Calculated properties

| Compound | Symmetry | System | Theory | Remark | Result | experiment |
|---|---|---|---|---|---|---|
| double perovskite Ba2MoNiO6 | - | - | r²SCAN | not the ground state | G_VRH 76.31 GPa; modulus of elasticity (Hill average) 194.7 GPa; elastic modulus C11 220.9 GPa; elastic modulus C12 106.6 GPa; elastic modulus C44 92.64 GPa; maximum spin magnetic moment on a single atom 1.677 μ_B | ordered moment = 2.04 μB (for Ni, by neutron diffraction, on a powder) |
| ZrCrSi4C6 | Pmm2 | -2% uniaxial strain along [001] | PET-OMat-S (machine-learned potential) | - | atomic volume 11.4 Å³/atom | - |
| ordered MgSe0.125Te0.875 | Pmm2 | +4.5% uniaxial strain along [010] | HSE06 | - | computed Eg 2.91 eV | - |
| Sr2AgO2Br | R-3m | - | SevenNet-l3i5+D3(BJ) (machine-learned potential) | - | atomic volume 23.0 Å³/atom | - |
| K3CeP2S8 | P21/c | - | MVS | - | maximum spin magnetic moment on a single atom 1.089 μ_B | - |
| Zn3Hg5Se4Te4 | Cm | Cm order with 58% unlike pairs | r²SCAN | - | heat of formation -0.36 eV atom⁻¹ | - |
| NiFe | P42/mmc | started as Pmmm | MS-B86bl | doubtful: it includes the strain energy of another functional's geometry | energy relative to the P42/mmc phase 0.08 meV atom⁻¹ | - |
| PdIn2Br4Cl2 | I4/mmm | -1.5% uniaxial strain along [001], other dimensions held | r²SCAN | - | average nearest-neighbor distance 2.662 Å; smallest first-neighbour distance of chlorine 2.325 Å; longest Cl–neighbour distance in the first coordination sphere 2.325 Å | - |
| InGaO3 | P61 | -2% uniaxial strain along [0001] | HSE06 | - | atomic volume 15.9 Å³/atom | unstrained InGaO3 (P63/mmc): volume = 11.42 Å³/atom (diffraction) |
| RbLiAg2Se2 | C2/m | - | PET-OMat-S (machine-learned potential) | - | bulk modulus B0 10 GPa | - |
| Sc4Mn2Fe2Si3Ge | Pm | -1.5% biaxial strain in the (010) plane | r²SCAN | - | magnetic moment 0.95 μB per atom | - |
| ordered Mg0.375Hg0.625S | R3m | - | r²SCAN | - | direction-averaged hole mass mh (harmonic mean) 0.375 m_0 | - |
| LuCu2Si | Cmcm | +2% biaxial strain in the (100) plane, other dimensions held | TM | - | near-Fermi-level density of states (DOS, window half-width ≈ 0.2 eV) 0.398 states/eV per atom | - |
| chalcopyrite silver aluminum selenide | - | - | HSE12 | - | conduction-band effective mass 0.17 m_0 | - |
| FeRuCu2O8 | I-4 | - | r²SCAN | - | ρ_calc 4.910 g/cc; average nearest-neighbor distance 1.749 Å; a-axis lattice constant 4.524 Å; length of lattice vector c 13.62 Å; mean bond length between the Cu site and its 8 nearest neighbours 2.437 Å | - |
| Zr2MnIr2RhAl2 | P-4m2 | - | PBEsol | - | heat of formation -0.79 eV atom⁻¹ | - |
| Nd2MnRePb2 | P-4m2 | - | PET-OMat-S (machine-learned potential) | - | heat of formation 0.03 eV atom⁻¹ | - |
| barium hexaboride (BaB6) | Pm-3m | - | HSE06 | - | VRH Poisson's ratio 0.148; longitudinal wave speed cL in a polycrystal 8.801 km s⁻¹; S-wave velocity of the polycrystalline material 5.654 km s⁻¹; Debye temperature (elastic) 831.0 K | Debye temperature = 824 K |
| CrRuP | Pnma | - | r2SCANh | - | computed Eg 0.43 eV | - |
| Rh3Ir5 | I-4m2 | - | PBEsol | - | a-axis lattice constant 3.812 Å; length of lattice vector c 15.25 Å; ρ_calc 19.03 g/cc; average nearest-neighbor distance 2.681 Å | - |
| CuAu-ordered copper gallium sulfide | P-4m2 | - | PBEsol | - | bulk modulus B0 89 GPa | CuGaS2 (chalcopyrite, I-42d): bulk modulus = 94 GPa |
| V5CrRu4 | P4/mmm | - | MACE-MPA-0 (machine-learned potential) | - | elastic modulus C44 91.22 GPa; VRH Poisson's ratio 0.346; longitudinal wave speed cL in a polycrystal 6.262 km s⁻¹; S-wave velocity of the polycrystalline material 3.040 km s⁻¹; Debye temperature (elastic) 428.3 K | - |
| K2NiF4-type Ba2ZrO4 | - | +4.5% shear strain between [001] and [100] | PBEsol+SOC | doubtful | direction-averaged hole mass mh (harmonic mean) 1.565 m_0 | - |
| TaCrGe | P-62m | - | PBEsol | - | a-axis lattice constant 6.694 Å; length of lattice vector c 3.301 Å; ρ_calc 11.88 g/cc; average nearest-neighbor distance 2.497 Å | - |